First-principles data

AM05 gives Pd (Im-3m) a density of states within about 0.2 eV of the Fermi level of 1.256 states/eV per atom and a mean Fermi velocity of 4.798 10⁵ m/s.

PBEsol predicts that Sc2NbVGa4Sb4 (C222) has a density of 7.304 g/cm³, a mean distance to the nearest neighbour of 2.748 Å, a lattice constant a of 9.144 Å, a lattice constant b of 9.249 Å, a lattice constant c of 5.375 Å and a mean distance from the Ga site to its first shell of neighbours of 3.081 Å.

CHGNet 0.3.0 (machine-learned potential) predicts that cubic VN (constrained to the TiN lattice) (remark: doubtful: the cell's symmetry or starting geometry may have kept it from a lower structure) has an elastic constant C11 of 140.0 GPa, an elastic constant C12 of 144.1 GPa and an elastic constant C44 of 5.15 GPa. In the lab, VN (Fm-3m) shows a C44 of 133 GPa (film, line-focus acoustic microscopy). In the lab, VN (cubic, Fm-3m) shows a C11 of 537 GPa (epitaxial single-crystal film on MgO(001), 2.6 um thick, SAW velocity directional variation) and a C12 of 142 GPa (epitaxial single-crystal film on MgO(001), 2.6 um thick, SAW velocity directional variation).

PBE predicts that beta-GeTe has a calculated band gap of 0.50 eV. Experimentally, GeTe (R3m) has an optical gap of 0.5 eV.

PBEsol gives Li2TaO2 (P-3m1) (+1.5% shear strain between [010] and [100]) a mean distance to the nearest neighbour of 1.901 Å, a shortest distance from Ta to its first shell of neighbours of 2.296 Å and a longest distance from Ta to its first shell of neighbours of 2.310 Å.

PET-OMAD-S (machine-learned potential) predicts that In2Al2P3Sb (Cmm2) has an elastic Debye temperature of 307.3 K.

PBE predicts that SnSi3O8 (C2) has a volume of 14.6 Å³ per atom.

PBEsol predicts that CoPt2NiAl4 (I4mm) has a lattice constant a of 4.032 Å, a lattice constant c of 12.85 Å, a density of 9.790 g/cm³ and a mean distance to the nearest neighbour of 2.513 Å.

PBEsol predicts that a two-dimensional structure of PtSe2 has a calculated smallest direct gap of 1.555 eV.

HSE06@PBE gives Tl3SbCl6 (Fm-3m) a calculated band gap of 1.96 eV.

r²SCAN predicts that a two-dimensional structure of CrOCl (in-plane strain: +2.4%, biaxial) has an electron affinity of 4.84 eV.

LAK predicts that HfSi (Cmmm) has a volume of 17.9 Å³ per atom. Experiment gives HfSi (Pnma) a volume of 16.97 Å³/atom (diffraction).

PBEsol gives OsSbSe (P2_1/c) (+0.8% biaxial strain parallel to (001)) an energy relative to the unstrained cell of 2.490 meV/atom and a mean in-plane stress, positive in tension of 2.675 GPa.

PET-MAD-S 1.6 (machine-learned potential) predicts that Pb3Si7 (R3m) (remark: without LO-TO splitting) has a highest zone-center phonon of 474 cm⁻¹.

PBEsol predicts that TaNbV2O10 (Pm) has an electron effective mass of 1.29 electron masses.

LAK predicts that BaGeCO (P3m1) has a hole mass (harmonic mean over directions) of 2.364 m_e.

PET-MAD-S 1.6 (machine-learned potential) gives WMo3Se8 (P-6m2) (remark: doubtful: it includes the strain energy of another functional's geometry) a formation energy of -0.70 eV per atom.

PBE+D3(BJ) gives Si2CGe (P3m1) a density of states within about 0.2 eV of the Fermi level of 0.174 states/eV per atom.

PBE+U predicts that Sr3MnGe2O9 (C2/c) has a magnetic moment of 0.20 μB per atom.

r²SCAN gives NaCuHfN2 (P-4m2) a volume of 15.3 Å³ per atom.

SevenNet-l3i5 (machine-learned potential) gives MnZn4S5 (P3m1) a volume of 20.7 Å³ per atom.

GFN1-xTB (tight binding) predicts that CoPtNi2Si4 (Pm) (under uniaxial strain of +1.6% in the [100] direction, other dimensions fixed) (remark: doubtful: it relaxed to a cell whose proportions differ from the given one's by over 8%) has an energy relative to the unstrained cell of 2.207 meV/atom and a uniaxial stress, positive in tension of 3.180 GPa.

PBEsol predicts that Al3NPAs (Cm) (remark: doubtful: the result may have an error that comes from the set-up or the analysis) has a mean distance from the Al site to its first shell of neighbours of 2.178 Å.

SevenNet-l3i5 (machine-learned potential) predicts that SnSi2Ge3 (P3m1) has a volume of 24.2 Å³ per atom.

r²SCAN predicts that KTaO3 (Pm-3m) (uniaxial [111] strain of -4.5%) (remark: doubtful) has a hole mass (harmonic mean over directions) of 1.473 m_e.

PBE gives cubic double perovskite Sr2CrReO6 (-0.5% biaxial strain parallel to (001)) (remark: doubtful) a volume of 12.1 Å³ per atom.

PBEsol+U gives CrF2 (P21/c) (-1.2% biaxial strain in the (100) plane) a magnetic moment of 1.33 μB per atom.

PET-MAD-S 1.6 (machine-learned potential) gives fluorite-type CoSi2 (+1.6% biaxial strain parallel to (001)) a lowest optical phonon at the zone centre (negative if imaginary) of 282.6 cm⁻¹.

HSE06 predicts that BeLa2Sb2Se (P-6m2) has a calculated band gap of 1.01 eV.

PBE+D3(BJ) predicts that Cd3Ga2SnO8 (Cm) (+2.4% biaxial strain parallel to (001)) (remark: doubtful) has a hole mass (harmonic mean over directions) of 1.330 m_e.

PBE+D3(BJ) predicts that Al8Te2Se3S3 (P3m1) has a hole mass (harmonic mean over directions) of 0.314 m_e.

HSE06@PBE gives TaNbO5 (I4mm) a calculated band gap of 3.17 eV.